compound & symmetry & system & method & remark & net magnetic moment μ [Bohr magnetons per atom] & experiment \\
\hline
Fe$_3$MnN & No. 123 & - & DFT-PBEsol & - & 1.7 & - \\
Co$_3$GePd$_3$Si$_2$ & No. 6 & [001]–[010] shear strain: +4.5% & optB88-vdW & - & 0.2 & - \\
B20 manganese monosilicide & No. 198 & +1% biaxial strain in (001), no Poisson relaxation & DFT-PBE & - & 0.5 & unstrained MnSi (B20, P213): saturation moment per atom = 0.2 μB (spontaneous moment per Mn; helimagnetic in zero field) \\
CaTiCd4Sb4 & P2/m & -1.2% uniaxial strain along [010] & DFT-PBE & - & 0.2 & - \\
Fe$_2$Sb & No. 129 & - & rSCAN & not the ground state & 0.0 & - \\
Co$_3$FeMnPd$_3$ & No. 10 & - & AM05 & - & 1.5 & - \\
Co$_3$FeMnPt$_3$ & No. 47 & - & AM05 & - & 1.2 & - \\
cubic spinel CuO$_4$Rh$_2$ & - & - & DFT-PBE & - & 0.1 & - \\
FeInO$_3$ & No. 167 & - & DFT (LDA) & - & 0.4 & - \\
Ag$_3$LaMn$_2$ & No. 191 & - & WC & - & 1.2 & - \\
CoPd & No. 166 & - & r2SCAN+rVV10 & - & 1.1 & CoPd (Fm-3m): saturation moment per atom = 1.16 μB (extrapolated to 0 K and infinite field, magnetic induction) \\
manganese selenide (MnSe) & No. 225 & pressure: 3 GPa & DFT-r2SCAN & - & 2.5 & - \\
AsBiCaMn & No. 139 & - & HSE03 & - & 0.0 & - \\
cobalt monogermanide (CoGe) & No. 221 & - & DFT (LDA) & - & 0.3 & - \\
Mn$_2$Ni$_3$O$_8$ & No. 12 & - & PBE+U & - & 0.8 & - \\
BaNiSe2 & R-3m & - & optB88-vdW & - & 0.0 & - \\
CsV3O8 & P21/m & - & DFT-r2SCAN & - & 0.0 & - \\
MoReTe$_4$ & No. 187 & - & DFT (LDA) & - & 0.0 & - \\
Co$_2$NiRu$_2$ & No. 160 & - & DFT-PBEsol & - & 0.7 & - \\
CCrN$_2$Nb$_2$ & No. 71 & under biaxial strain of +3.6% in the (001) plane & DFT-PBEsol & - & 0.3 & - \\
BiLaO$_8$V$_2$ & No. 119 & - & PBE+U & - & 0.0 & - \\
cobalt aluminide (CoAl) & No. 221 & with the lattice vectors of RhAl & DFT-PBE & - & 0.0 & - \\
LaMnSi$_2$ & No. 63 & under biaxial strain of +3.6% in the (100) plane & DFT-PBE & - & 0.5 & unstrained LaMnSi2 (Cmcm): saturation moment per atom = 0.45 μB (powder, 4.2 K, magnetisation extrapolated to infinite field) \\
CrTe$_4$V & No. 74 & pressure: 2 GPa & DFT-PBE & - & 0.6 & - \\
MnTiO2Br2 & Pmm2 & on the lattice of MnZrO2Br2 & vdW-DF-cx & - & 0.0 & - \\
NbZrCrN3 & I4mm & +1% biaxial strain in the (001) plane, other dimensions held & DFT-PBE & - & 0.0 & - \\
Al$_2$Mn$_2$PbSi & No. 99 & ferromagnetic (001) planes stacked antiferromagnetically & DFT (LDA) & - & 0.0 & - \\
C$_2$In$_2$Mn$_3$Ru$_3$ & No. 115 & - & DFT-PBE & - & 0.6 & - \\
TiVO4 & Pmn21 & +1% biaxial strain in the (001) plane & DFT-PBE & - & 0.2 & - \\
CoMnPdPt & No. 25 & under uniaxial strain of -1.5% in the [100] direction & DFT-PBEsol & - & 0.0 & - \\
Fe2PtNi & Pmmm & - & DFT-PBE & - & 1.6 & - \\
CuIn$_2$O$_6$Sn & No. 187 & - & DFT-PBEsol & - & 0.1 & - \\